Simulation summary

At the DFT-PBEsol level, the (110) surface plane of zinc-blende boron nitride (12.8 Å film) shows an IP of 6.71 eV. At the DFT-PBEsol level, the (100) surface of HfTiO4 in P-421m (9.4 Å film) shows an electron affinity χ of 4.54 eV. According to PET-OMat-S (machine-learned potential), orthorhombic K₂LiP in Cmcm has a bulk elastic modulus of 18 GPa. According to SevenNet-l3i5 (machine-learned potential), ilmenite LN has an average volume per atom of 11.7 Å³/atom. Experimentally, LiNbO3 (R-3) has a volume of 11.26 Å³/atom (diffraction). According to DFT-PBEsol, the (11-20) surface plane of rhombohedral YLuAsBi in R3m (4.2 Å film) (remark: doubtful: it includes the strain energy of another functional's geometry) has a specific surface energy of 0.98 J/m2. At the DFT (r2SCAN) level, a neutral Cuᵢ center in chalcopyrite copper gallium disulfide in I-42d (32-atom cell, from the pure elements) shows a formation enthalpy of 2.89 eV. According to DFT-PBEsol, tetragonal strontium zirconium oxide has a static k value of 50.0. As measured, SrZrO3 (Pnma) has a static permittivity of 30 (ceramic, at 11 GHz). At the DFT-PBE level, K2TaNbO6 in P4mm shows a computed largest energy gap near the Fermi level of 1.582 eV and a computed E_LUMO − E_HOMO of 1.582 eV. Experiment gives KTa0.5Nb0.5O3 (alloy) a band gap of 3.6 eV. According to DFT-PBEsol, the (001) surface of Ta2VC3 in Immm (18.5 Å film) has a specific surface energy of 3.83 J/m2. At the DFT (r2SCAN) level, a neutral S vacancy in PdPt3S4 in Fmmm (24-atom cell) shows a mean outward relaxation of the nearest neighbours around the defect of -0.067 angstrom and a max. displacement of host atoms of 0.143 angstrom. At the CHGNet 0.3.0+D3(BJ) (machine-learned potential) level, the (100) surface plane of orthorhombic ordered Ge₀.₅Si₀.₅O₂ in Cmmm (12.3 Å film) shows a specific surface energy of 1.38 J/m2. According to DFT-PBEsol, monoclinic KNaTiO₃ in C2/c has a ΔEf of -2.52 eV/atom. At the SevenNet-l3i5 (machine-learned potential) level, rhombohedral ordered Ga₀.₅In₁.₅O₃ in R3 shows a ΔEf of -1.61 eV/atom. According to DFT-PBE, monoclinic Na₄SiGeO₆ in Cm has a crystallographic density Dx of 2.881 g/cm³, an avg. NN distance rNN of 1.896 angstrom, a cell parameter a of 6.235 angstrom, a lattice parameter b of 10.79 angstrom, a c of 4.945 angstrom and a β (conventional cell) of 90.12 degrees. At the r²SCAN+SOC level, a neutral Hᵢ center in tetragonal ditungsten boride (W₂B) in I4/mcm (24-atom cell) shows an electronic DOS in a window of about ±0.4 eV centered on the Fermi energy of 0.466 states/eV per atom. At the DFT (r2SCAN) level, a (010) film of PdNiSi2 (about 11 Å thick (on the ordered crystal's own axes)) shows an electronic DOS in a window of about ±0.2 eV centered on the Fermi energy of 0.308 states/eV per atom. At the PBE+D3(BJ) level, a sheet of NbW2S3Se3 in Cm (1 layer) (remark: doubtful) shows a work function Φ of 5.46 eV. According to DFT-PBE, a sheet of hexagonal gallium(II) telluride (1 layer) (remark: doubtful: it includes the strain energy of another functional's geometry) has a ΔEf of -0.35 eV/atom. At the DFT-PBEsol level, the (001) surface plane of pyrite-type ruthenium ditelluride (9.6 Å film) shows a specific surface energy of 1.05 J/m2. At the DFT (r2SCAN) level, a neutral V_Zn center in calcite-type zinc carbonate (40-atom cell) shows a mean outward relaxation of the nearest neighbours around the defect of 0.133 angstrom and a max. displacement of host atoms of 0.174 angstrom. At the rev-vdW-DF2 level, a P_Se center (site 1 of 6) in trigonal NbW₃S₂Se₆ in P3m1 (1 in 18) shows an electronic DOS in a window of about ±0.4 eV centered on the Fermi energy of 0.337 states/eV per atom. At the DFT-PBE level, the (11-20) surface plane of α-aluminium hydride (6.7 Å film) shows a specific surface energy of 0.57 J/m2. At the PBE0@PBE level, the (11-20) surface of MgGeN2 in P3m1 (9.6 Å film) shows a computed electronic band gap of 2.78 eV. When MgGeN2 (Pna21) is measured, the band gap is 4.28 eV (film, optical transmittance). At the DFT (LDA) level, the (010) surface plane of monoclinic ordered Sb₂S₁.₅Te₁.₅ in C2/m (8.2 Å film) shows a specific surface energy of 0.40 J/m2. At the DFT-PBEsol level, a P_B center in orthorhombic Mo₅B₂Si in Fmmm (1 in 8) shows a substitution energy E_sub of 0.34 eV. At the HSE06@PBE level, the (001) surface plane of cristobalite silicon dioxide in P4₁2₁2 (8.5 Å film) shows a computed electronic band gap of 5.70 eV. As measured, bulk SiO2 (phase not stated) has a band gap of 9.0 eV (300 K). At the rVV10 level, the (10-10) surface plane of trigonal TiMoN₂ in P-3m1 (12.2 Å film) (remark: doubtful: it includes the strain energy of another functional's geometry) shows a specific surface energy of 2.31 J/m2. At the r²SCAN+rVV10 level, a neutral V_Pb center in tetragonal PbCdPF in P4/nmm (32-atom cell) shows a mean outward relaxation of the nearest neighbours around the defect of 0.178 angstrom and a max. displacement of host atoms of 0.190 angstrom. According to DFT-PBE, a Mn_Ni center (site 3 of 3) in orthorhombic Fe₂Co₃Ni₃ in Pmmm (8.33% Mn) has a cell parameter a of 3.545 angstrom, a lattice parameter b of 3.525 angstrom, a c of 7.153 angstrom, a mean distance between the dopant and its 12 nearest neighbours of 2.539 angstrom and a relative change in volume per atom of 0.678 %. At the DFT (r2SCAN) level, the (010) surface plane of orthorhombic ordered AlAs₀.₅P₀.₅ in Pmc2₁ (13.6 Å film) shows an IP of 5.61 eV. At the DFT (r2SCAN) level, Hf5C3N2 in C2/m shows a cell parameter a of 5.636 angstrom, a lattice parameter b of 3.253 angstrom and a c of 13.41 angstrom. At the SevenNet-l3i5 (machine-learned potential) level, rhombohedral TiNbRu₄Al₂ in R-3m (remark: without LO-TO splitting) shows a highest optical phonon frequency at Γ of 288 cm-1.